NdNbO<sub>4</sub>(22-1) on top of Cu<sub>2</sub>CdSiSe<sub>4</sub>(010) by r2SCAN+rVV10 -> separation work 0.665 J/m^2, shortest film–substrate distance 2.02 Å, interface dipole -0.0247 eV
Fm-3m TiN(100) on Fmmm Rb2P3(011), fit 2 by r2SCAN+rVV10 -> shortest film–substrate distance 2.64 Å, interface dipole 0.919 eV
hexagonal CuI(11-20) on top of CuGaSe<sub>2</sub>(101) by r2SCAN+rVV10 -> separation work 0.345 J/m^2, shortest film–substrate distance 2.40 Å, interface dipole 0.0413 eV
Ca<sub>2</sub>SiO<sub>4</sub>(100)/RbBr(100) junction, coincidence cell 2 by r2SCAN+rVV10 with HSE06 band edges -> valence band lineup (film measured from the substrate) 0.0386 eV, conduction band lineup (film measured from the substrate) 0.609 eV
vertical Mo<sub>x</sub>W<sub>1−x</sub>Se<sub>2</sub> (x = 0.5)/ZrSe<sub>2</sub> heterostructure of monolayers by r2SCAN+rVV10 with HSE06 band edges -> conduction band lineup (top layer measured from the bottom layer) 1.19 eV
P63/mmc Ti2AlN(0001) on Fm-3m ScAs(100) by r2SCAN+rVV10 -> separation work 2.95 J/m^2, shortest film–substrate distance 2.52 Å, work function difference (film minus the substrate) 0.540 eV
Al-ended Nb<sub>2</sub>AlC(0001) (211 MAX type) covered by Pb(001) by r2SCAN+rVV10 -> ideal work of separation (W<sub>sep</sub>) 1.49 J/m^2, interfacial work of adhesion (bounded above by 2γ of the metal) 0.933 J/m^2, Young–Dupré contact angle 0 deg, film–substrate separation 2.50 Å
1L-HfS<sub>2</sub> contacted by Pd(111) by r2SCAN+rVV10 with HSE06 band edges (remark: this method failed a lab check: a barrier's change between two contacts, against spectra) -> electron barrier height 0.540 eV, hole barrier height 1.51 eV
InP(110)/B(11-20) junction by r2SCAN+rVV10 with HSE06 band edges -> valence band lineup (film measured from the substrate) -0.984 eV, conduction band lineup (film measured from the substrate) -1.66 eV
SrCO<sub>3</sub>(001) on top of Ge<sub>2</sub>ON<sub>2</sub>(100) by r2SCAN+rVV10 -> separation work 0.619 J/m^2, shortest film–substrate distance 2.41 Å, interface dipole -2.59 eV
ScSi/InAlP<sub>2</sub>(001) interface by r2SCAN -> interfacial energy σ -0.00832 J/m^2
Ba<sub>2</sub>TiSi<sub>2</sub>O<sub>8</sub>(110)/AlInN<sub>2</sub>(100) [wurtzite (11-20)] junction, coincidence cell 2 by r2SCAN+rVV10 with HSE06 band edges -> valence band lineup (film measured from the substrate) -1.41 eV, conduction band lineup (film measured from the substrate) 1.94 eV
Au(111) on Sc2Si2O7(111) (thortveitite structure) by r2SCAN+rVV10 with HSE06 band edges -> electron barrier height 2.99 eV
Sc<sub>2</sub>O<sub>3</sub>(110) (bixbyite type) covered by Ca(001) by r2SCAN+rVV10 with HSE06 band edges -> electron barrier height 0.975 eV
WS<sub>2</sub>(0001)/CdTe(111)B junction by r2SCAN+rVV10 with HSE06 band edges -> valence band lineup (film measured from the substrate) -0.420 eV, conduction band lineup (film measured from the substrate) -0.207 eV
orthorhombic perovskite barium titanate by r2SCAN -> formation energy from the elements -3.42 eV per atom; vs experimental value: BaTiO3 (P4mm): formation enthalpy = -3.441 eV/atom (298 K, Barin's thermochemical tables)